When Pb₃Sb₄O₉ (#146) (temperature: 300) is calculated with Boltzmann equation in r²SCAN, the mean lattice thermal conductivity in r2SCAN at 300 K is 0.63 W/(m K), the lattice thermal conductivity in its worst direction at 300 K by the Boltzmann equation in r2SCAN is 0.62 W/(m K), the ratio of the best direction's lattice thermal conductivity to the worst's at 300 K by the Boltzmann equation in r2SCAN is 1.03, the mean width of the phonons, as a share of their frequency, at 300 K by the Boltzmann equation in r2SCAN is 7.97 % and the share of the lattice thermal conductivity that is tunnelling between modes at 300 K by the Boltzmann equation in r2SCAN is 49.48 %. We ran r²SCAN+U on Cu2GaRhO4 (P-3m1) and found that its density is 6.66 g/cm³ and its energy above competing phases is 7 meV/atom. When Cu2ZnO4 (I41/a) is calculated with r²SCAN+U, the shear modulus is 57 GPa. When Cu2PdTe3 (P63/mmc) is calculated with DFT-r2SCAN, the shear modulus is 19 GPa and the Young's modulus is 52 GPa. We ran Boltzmann equation in PET-MAD, on a structure that the potential relaxed and DFT didn't on HgGa₂SiAs₄ (#82) (temperature: 300, grain: 50) and found that its mean lattice thermal conductivity at 300 K by the Boltzmann equation in a learned potential is 7.04 W/(m K), its lattice thermal conductivity in its best direction at 300 K by the Boltzmann equation in a learned potential is 7.68 W/(m K), its lattice thermal conductivity in its worst direction at 300 K by the Boltzmann equation in a learned potential is 5.75 W/(m K), its ratio of the best direction's lattice thermal conductivity to the worst's at 300 K by the Boltzmann equation in a learned potential is 1.34, its mean lattice thermal conductivity with one isotope of each element at 300 K by the Boltzmann equation in a learned potential is 7.10 W/(m K) and its mean width of the phonons, as a share of their frequency, at 300 K by the Boltzmann equation in a learned potential is 0.90 %. When Pa₄TiMo (#191) is calculated with DFT-PBEsol, the shear modulus is 84 GPa and the Young's modulus is 209 GPa. We ran r²SCAN+rVV10 on alpha-Mg₃Sb₂ and found that its bulk modulus is 47 GPa. Experimentally, Mg3Sb2 (P-3m1) has a bulk modulus of 36.4 GPa (resonant ultrasound spectroscopy). When GeNBr (#29) is calculated with DFT-r2SCAN, the calculated band gap is 3.0 eV.